Simulation summary

Within r2SCAN+rVV10, CuGa4 in P4/mmm is found to have a calculated VBM–CBM gap of 0.00 eV.
TlPO3 in P-42_1c, #114 was studied in r2SCAN+rVV10, where its wavenumber of the lowest optical phonon at the Γ point equals 22 1/cm, its highest zone-centre vibrational frequency including the LO shift equals 1294 1/cm and its average frequency ω_avg of the polar lattice vibrations equals 43 1/cm.
Li6O(PO4)Cl in F-43m was studied in r2SCAN+rVV10, where its atomic volume equals 10.5 Å³/atom.
Ti6AuIn in Pm-3 was studied in DFT (PBEsol), where its ω_log equals 21.7 meV, its London penetration depth λL in the clean limit equals 80 nm, its ξ0 (clean limit) equals 112 nm, its superconducting gap anisotropy on the Fermi surface equals 49 % and its λ × mean-squared phonon energy equals 285 meV².
When Na2UO4 (Pccn) is measured, the volume is 14.49 Å³/atom (diffraction). Within r2SCAN+rVV10, Na2UO4 in Cmmm, #65 is found to have an atomic volume of 15.8 Å³/atom.
Tl2Zn3SeS4 in R3m was studied in r2SCAN+rVV10, where its hole effective mass in the heaviest direction equals 1.80 mₑ, its separation ΔE between the top valence band and the next lower band at the hole band edge equals 0.24 eV, its minimum energy separation to the next conduction band for states near the CBM equals 0.93 eV, its minimum VB1–VB2 splitting over states near the VBM equals 0.04 eV, its max(⟨me*⟩, ⟨mh*⟩) equals 1.05 mₑ and its e–h directional contrast equals 6.1.
Within DFT (r2SCAN), CaAlSiN3 in Cc, #9 is found to have a static dielectric constant ε0 of 10.6.
HgZn3 in P63/mmc was studied in DFT (r2SCAN), where its lowest Drude plasma frequency in any crystal direction equals 7.98 eV, its ħω_p (largest principal component) equals 8.40 eV, its RMS Fermi velocity vF,rms equals 14.72 10⁵ m/s, its ρ0λ equals 11.1 10⁻¹⁶ Ω m², its ρ × λ (best axis) equals 10.6 10⁻¹⁶ Ω m² and its highest ρλ among the transport axes equals 12.2 10⁻¹⁶ Ω m².